Simulation summary

Calculations on rhombohedral V₄Mo₃ (R3̄m) with DFT-PBEsol yield a density of states within about 0.4 eV of the Fermi level of 0.930 states/eV per atom.
With PET-OMAD-S (machine-learned potential), we obtain for tetragonal BaYBi (I4/mmm) a lowest optical phonon at the zone centre (negative if imaginary) of 46.16 cm⁻¹.
Calculations on the (001) surface of Pu (Fddd) (10.5 Å film) with DFT-PBEsol yield a work function of 3.56 eV.
With DFT-HSE06, we obtain for a substitutional silver impurity at the copper site in tetragonal SrCu₂O₂ (I4₁/amd) (on 1 of 12 sublattice sites) a calculated widest gap near the Fermi level of 3.153 eV and a calculated gap between filled and empty levels of 3.153 eV. When SrCu2O2 (I41/amd) is measured, the optical gap is 3.34 eV (at an unstated temperature, by spectroscopic ellipsometry, on a polycrystal).
Calculations on rhombohedral Bi₂AsTe (R3̄m) with PET-OMat-S (machine-learned potential) yield an energy of formation of -0.04 eV/atom.
With DFT-r2SCAN, we obtain for a substitutional platinum impurity at the indium site (4-fold site) in tetragonal In₃S₄ (I4₁/amd) (on 1 of 12 sublattice sites) a substitution energy of -0.12 eV.
With DFT-PBEsol, we obtain for tetragonal CoSn₂ (cobalt distannide) (I4/mcm) a density of states within about 0.4 eV of the Fermi level of 0.563 states/eV per atom.
Calculations on the (110) surface of Sc5Ag4Zn (P4/mmm) (7.2 Å film) with DFT-PBEsol yield a density of states within about 0.2 eV of the Fermi level of 1.182 states/eV per atom.
With MS2, we obtain for monoclinic MoVPtWSe₈ (P2) a density of states within about 0.4 eV of the Fermi level of 0.433 states/eV per atom.
Calculations on a nanosheet of trigonal TiHf₂S₆ (P3̄1m) (N = 2 layers) with r2SCAN+rVV10 yield a cleavage energy of 0.32 J/m2.
With DFT (LDA), we obtain for a nanosheet of triclinic Sb₂S₃ (antimony trisulfide) (P1̄) (1L nanosheet) a hole mass (harmonic mean over directions) of 1.082 m_e.
With DFT-HSE06, we obtain for a (112̄0)-oriented surface of hexagonal LaAgPb (P6₃mc) (film thickness 9.7 Å) a calculated band gap of 0.00 eV.
With r2SCAN+D3(BJ), we obtain for monoclinic VPtSe₃Te (Pm) a calculated band gap of 0.00 eV.
With r2SCAN+SOC, we obtain for Sb substituting for As in InB2P2As (P3m1) (1 in 4) a density of states within about 0.4 eV of the Fermi level of 0.122 states/eV per atom.
Calculations on TiMo5Pt2 (P-4m2) with OFR2 yield a density of states within about 0.4 eV of the Fermi level of 1.020 states/eV per atom.
Calculations on a (101̄0)-oriented surface of hexagonal RhAl₆Ge₂ (P6̄2m) (film thickness 5.8 Å) with MS-B86bl yield a calculated band gap of 0.00 eV.